Calculated properties

crystal & symmetry & method & result & expt. \\
\hline
Cs2ZnSn3Se8 & P212121 & vdW-DF-cx & volume 31.7 A^3/atom & volume = 32.44 Å³/atom (293 K, diffraction) \\
2-MnP$_4$ & P$\bar{1}$ & r²SCANh & spin moment per Mn atom 0.00 Bohr magnetons & - \\